Simulation summary

Bi2LuO4Br in P4/mmm / PET-OMAD-S (machine-learned potential) / mean atomic volume 17 Å³ per atom; vs measured: volume = 16.82 Å³/atom (diffraction)
AuPt2Sc3 in P-3m1 / AM05 / mean atomic volume 18 Å³ per atom
Ni2BaP2 in I4/mmm / PET-OMAD-S (machine-learned potential) / mean atomic volume 18 Å³ per atom
Al2InAs3 in Imm2 / PBE / mean atomic volume 25 Å³ per atom
Mg8Sn3Ge in Pm-3m / revPBE / mean atomic volume 26 Å³ per atom
rock-salt CsF in Fm-3m / PBEsol / mean atomic volume 26 Å³ per atom; vs measured: volume = 27.11 Å³/atom (diffraction)
Ga3Ta in I4/mmm, (001) plane strained biaxially by +1.2% / r2SCAN / mean atomic volume 16 Å³ per atom; vs measured: unstrained Ga3Ta (I4/mmm): volume = 16.05 Å³/atom (diffraction)
PdHf2 in I4/mmm, (001) plane strained biaxially by +1% / SevenNet-0 (machine-learned potential) / mean atomic volume 20 Å³ per atom; vs measured: unstrained PdHf2 (I4/mmm): volume = 19.48 Å³/atom (diffraction)
Sn2Ni3P2 in R-3m / PET-MAD-S 1.6 (machine-learned potential) / mean atomic volume 16 Å³ per atom
Rh3Hf in Pm-3m, (001) plane strained biaxially by -2.4% / r2SCAN / mean atomic volume 15 Å³ per atom; vs measured: unstrained Rh3Hf (Pm-3m): volume = 14.96 Å³/atom (diffraction)
CaZn2P2 in P-3m1 / PBEsol / mean atomic volume 19 Å³ per atom; vs measured: volume = 19.31 Å³/atom (diffraction)
Ba2N in R-3m, pressure: 2 GPa / PBEsol / mean atomic volume 30 Å³ per atom; vs measured: Ba2N (R-3m) at ambient pressure: volume = 35.03 Å³/atom (293 K, diffraction)
Zn2HgSSe2 in I-4m2 / PBEsol / mean atomic volume 23 Å³ per atom
Au4Sc in I4/m / LDA / mean atomic volume 17 Å³ per atom
ordered Ga0.5Al0.5N in R-3m / LDA / mean atomic volume 9 Å³ per atom
w-InN, (0001) plane strained biaxially by +1.5% / PET-MAD-S 1.6 (machine-learned potential) / mean atomic volume 16 Å³ per atom; vs measured: unstrained InN (P63mc): volume = 15.39 Å³/atom (diffraction)